Simulation summary

VTeSe (P3m1) by PBE+D3(BJ) → total magnetic moment per atom 0.3 μB/atom
α-ZrSi, (010) surface plane, thickness t = 3.8 Å by PET-OMAD-S (machine-learned potential) → E_surf 2.0 J m-2
ordered W0.75Mo0.25Ge0.25Si1.75 (#107), neutral Ge on the W site (Ge_W) (next to 2 Ge and 8 Si), 24-atom supercell, elemental reference states by PBEsol (remark: doubtful: it includes the strain energy of another functional's geometry) → ΔEf 4.8 eV
SnCdS3 (#148) by PBE → lattice parameter a 6.628 Å, c 18.04 Å
ZrS2 (#14), (001) surface plane, thickness t = 15.6 Å by PBEsol → E_vac − E_VBM 5.4 eV [observed: ZrS2 (P-3m1): ionisation energy 6.9 eV (single crystal, (001) face, photoemission threshold)]
MnP-type PdGe (Pnma), (001) surface, 6.2 Å film by PBEsol → work function 4.4 eV
Cu2Sc2Sr3O5S2 (#139), Se substituting for S (Se_S), substituted fraction x = 1/4 by TPSS (remark: doubtful: it includes the strain energy of another functional's geometry) → substitution energy E_sub 0.0 eV
MnBi2Te4 (R-3m), neutral Mn vacancy, 28-atom cell by PBE+D3(BJ) → average outward displacement of the defect's nearest neighbors 0.005 Å, maximum atomic displacement in the host lattice 0.256 Å
ordered Mg0.4Zn0.6S (#8), neutral Zn on the Mg site (Zn_Mg) (site 2 of 2), 30-atom supercell, elemental reference states by PBE+D3 (remark: doubtful: it includes the strain energy of another functional's geometry) → ΔEf 1.3 eV
chalcopyrite BeSnAs2 (I-42d), (110) surface, 11.9 Å film by RPBE → electron affinity χ 4.3 eV
AuPtBa2As2 (#187), (11-20) surface plane, thickness t = 8.8 Å by PBEsol → E_surf 0.8 J m-2
Al2GaP3 (#156), (11-20) surface plane, thickness t = 3.9 Å by HSE06 → computed minimum direct band gap 3.040 eV